{"formula": "BaSr2F6", "sg": "I4/mmm, no. 139", "xc": "PBE0", "volume [Å³ per atom]": 17.5}
{"formula": "PtO2", "sg": "P-31m, no. 162", "xc": "HSE06+D3", "volume [Å³ per atom]": 10.3}
{"formula": "LiZrNF2", "sg": "P3m1, no. 156", "xc": "rev-vdW-DF2", "volume [Å³ per atom]": 12.0}
{"formula": "BaB2O4", "sg": "Aea2, no. 41", "xc": "r²SCAN", "volume [Å³ per atom]": 14.1, "experiment": "BaB2O4 (R3c): volume 13.85 Å³/atom (173 K, diffraction)"}
{"formula": "CsKRuO4", "sg": "P-3m1, no. 164", "xc": "r²SCAN", "volume [Å³ per atom]": 20.2}
{"formula": "FeSnSe2", "sg": "P2_1/c, no. 14", "xc": "GGA-PBE", "volume [Å³ per atom]": 27.8}
{"formula": "Fe2O(AsO4)", "sg": "P2_1/c, no. 14", "xc": "r2SCAN+U", "volume [Å³ per atom]": 13.3}
{"formula": "anhydrite III (CaSO4)", "sg": "P6_222, no. 180", "xc": "GGA-PBE", "volume [Å³ per atom]": 15.3, "experiment": "volume 14.73 Å³/atom (diffraction)"}